According to DFT (r2SCAN), lithium calcium arsenide (LiCaAs) [Pnma] has an elastic shear modulus of 37 GPa and a Young's modulus of 87 GPa.
At the hybrid DFT (HSE06) level, NiFeS4 [P21/c] shows a volume per atom of 14.5 A^3/atom.
According to an estimate of Ce³⁺'s light (PBEsol ΔSCF and a learned potential's force constants, scaled to measurement), calcite BLuO$_3$ [R$\bar{3}$c] has an estimated photon energy of 5d → 4f emission from trivalent cerium of 3.61 eV.
According to DFT (r2SCAN), AgNO$_3$ [Ama2] has a magnetization M of 0.00 μB/atom.
According to an independent-particle absorption spectrum (r²SCAN+rVV10, shifted to HSE06's gap), cesium magnesium phosphide (CsMgP) [P4/nmm] (gap: HSE06, wavelength: 589, thickness: 500) has a calculated energy of the absorption threshold above the fundamental gap of 0.25 eV, a polarization anisotropy of the absorption onset of 0.94 eV, an absorption coefficient at 589 nm of 0.23 per μm, a theoretical maximum solar cell efficiency for a film 500 nm thick of 13.2 %, a n(589 nm) of 2.73 and a birefringence value (Δn) at λ = 589 nm of 0.092.
At the DFT (r2SCAN) level, the Cr-Au compound CrAu$_2$ [C2/m] shows a site magnetic moment (max.) of 3.70 Bohr magnetons, a μ$_{0M}$ of 0.00 T, a magnitude of the spin polarisation of the Fermi-level density of states of 0.0 % and a FM stabilisation energy against the most favourable competing order of -200 meV per magnetic atom.
At the G0W0 from r²SCAN level, H$_2$KN [P2$_1$/m] shows a calculated smallest vertical QP gap minus fundamental QP gap (G₀W₀ without e–h interaction) of 0.00 eV.
At the hybrid DFT (HSE06) level, RbSbTe$_2$ [R$\bar{3}$m] shows a calculated minimum direct band gap of 1.64 eV.
At the hybrid DFT (HSE06) level, CaB2O4 [C2/c] shows a calculated minimum direct band gap of 7.33 eV.
At the HSEsol level, CsICl2 [R-3m] shows a volume per atom of 34.5 A^3/atom. When CsICl2 (R-3m) is measured, the volume is 35.27 Å³/atom (diffraction).
At the DFT (PBE) level, MoCoSi [Cmcm] shows a volume per atom of 12.2 A^3/atom.
According to r²SCAN+U, NaV2O4 [Pmmn] has a calculated bandgap energy of 0.32 eV.
According to r²SCAN+U, schafarzikite (FeO$_4$Sb$_2$) has a site magnetic moment (max.) of 3.47 Bohr magnetons, a μ$_{0M}$ of 0.00 T and a FM stabilisation energy against the most favourable competing order of -15 meV per magnetic atom. Experiment gives FeO4Sb2 (P42/mbc) an ordered moment of 3.8 μB (for Fe, roughly, at 4.2 K, by neutron diffraction, on a powder).
According to DFT (PBE), strontium cobalt hydride (Sr$_2$CoH$_5$) [I4mm] has a volume per atom of 13.0 A^3/atom.
At the the learned potential PET-OMATPES, at its own relaxed structure and not DFT's level, FGdO [C2/m] shows a volume after relaxation with a machine learning potential of 13.84 A^3/atom, a MLFF-predicted E$_{form}$ after MLFF relaxation of -4.085 eV per atom and an energy relative to competing phases from a machine-learning potential at its own optimized geometries of 38 meV atom⁻¹. As measured, FGdO (R-3m) has a formation enthalpy of -1201 kJ/mol (powder, 298 K, oxide melt drop solution calorimetry).
According to HSE06+D3, PbBi2O4Cl [P4/mmm] has a volume per atom of 16.5 A^3/atom.